Task: estimate the PET-OMat-S (machine-learned potential) result for η-Sn₄Au (Ccce).
Answer: average volume per atom 26 Å^3/atom
When Sn4Au (Aea2) is measured, the volume is 24.84 Å³/atom (diffraction).

Q: What does PET-OMAD-S (machine-learned potential) give for Al₂PN (P4̄m2)?
A: The average volume per atom is 15 Å^3/atom.

Task: estimate the MACE-MPA-0 (machine-learned potential) result for hexagonal CrSi₂.
Answer: average volume per atom 12 Å^3/atom
In experiments on it, the volume is 12.02 Å³/atom (diffraction).

Q: What does PBE give for Sc₃BiSe₂Te₄ (Pm)?
A: The average volume per atom is 32 Å^3/atom.

Q: What does PBE give for Ga₂In₃Al₃P₂As₆ (Pm)?
A: The average volume per atom is 25 Å^3/atom.

Q: What does PBE give for ScYP₂O₈ (I4̄m2)?
A: The average volume per atom is 12 Å^3/atom.

Task: estimate the SevenNet-l3i5+D3(BJ) (machine-learned potential) result for Al₂GeSiO₇ (Cm).
Answer: average volume per atom 11 Å^3/atom

Q: What does PBE give for Ga₂AlB₃P₆ (Cm)?
A: The average volume per atom is 16 Å^3/atom.

Task: estimate the r2SCAN result for Al₆P₂As₃Sb (Cm).
Answer: average volume per atom 23 Å^3/atom

Q: What does PBEsol give for Sc2GaN3 (Immm)?
A: The average volume per atom is 11 Å^3/atom.

Q: What does PBEsol give for PbSb2O6-type CaSb₂O₆ (P3̄1m)?
A: The average volume per atom is 13 Å^3/atom.
Experiment gives it a volume of 13.27 Å³/atom (294 K, diffraction).

Task: estimate the PBE result for SnGeBi₂Sb₂Te₈ (P2).
Answer: average volume per atom 35 Å^3/atom

Q: What does PBEsol give for ordered HgTe₀.₂₅S₀.₇₅ (P4̄3m)?
A: The average volume per atom is 28 Å^3/atom.

Task: estimate the PBE result for Y2O2Te (I4/mmm).
Answer: average volume per atom 19 Å^3/atom

Task: estimate the MACE-MPA-0 (machine-learned potential) result for VTaP₂ (Imm2).
Answer: average volume per atom 14 Å^3/atom

Task: estimate the GFN1-xTB (tight binding) result for ordered Al₀.₂₅In₀.₇₅N (P4̄3m).
Answer: average volume per atom 16 Å^3/atom

Q: What does PBE give for MgGeO₂ (P2₁/m)?
A: The average volume per atom is 14 Å^3/atom.

Q: What does vdW-DF-C09 give for Al₃YP₃N (Cm)?
A: The average volume per atom is 20 Å^3/atom.

Task: estimate the MACE-MPA-0 (machine-learned potential) result for NbAg₆K₃P₂S₁₂ (I222).
Answer: average volume per atom 24 Å^3/atom

Q: What does PBEsol give for Pt₃PdGe₂Si₂ (Pm)?
A: The average volume per atom is 15 Å^3/atom.

Task: estimate the PBE result for ordered Mg₀.₅Zn₀.₅F₂ (P4̄2₁m).
Answer: average volume per atom 12 Å^3/atom

Q: What does LDA give for Cs₂SiCl₆ (Fm3̄m)?
A: The average volume per atom is 27 Å^3/atom.

Q: What does PBEsol give for GaAlInN₃ (Cc)?
A: The average volume per atom is 12 Å^3/atom.

Q: What does r2SCAN give for Sn₂Hf₄SiGeO₁₆ (P4̄m2)?
A: The average volume per atom is 12 Å^3/atom.

Task: estimate the rev-vdW-DF2 result for Sn₂ZrSe₆ (C2/m).
Answer: average volume per atom 26 Å^3/atom

Q: What does PET-OMat-S (machine-learned potential) give for Co₅Mn₃La₄Ge₄ (R3m)?
A: The average volume per atom is 19 Å^3/atom.

Q: What does PBEsol give for ScLaAs₂O₈ (I4̄m2)?
A: The average volume per atom is 13 Å^3/atom.

Task: estimate the CHGNet 0.3.0 (machine-learned potential) result for Fe (Fm3̄m).
Answer: average volume per atom 11 Å^3/atom
In experiments on it, the volume is 11.58 Å³/atom (diffraction).

Q: What does PBE give for CuAl₃ (Pm3̄m)?
A: The average volume per atom is 15 Å^3/atom.

Q: What does PBEsol give for rock-salt EuO?
A: The average volume per atom is 15 Å^3/atom.
Experimentally, it has a volume of 17.01 Å³/atom (diffraction).

Q: What does r2SCAN give for Li₂ClF (P4/mmm)?
A: The average volume per atom is 13 Å^3/atom.

Task: estimate the PET-OMAD-S+D3(BJ) (machine-learned potential) result for ScAsSe₂Te (R3m).
Answer: average volume per atom 23 Å^3/atom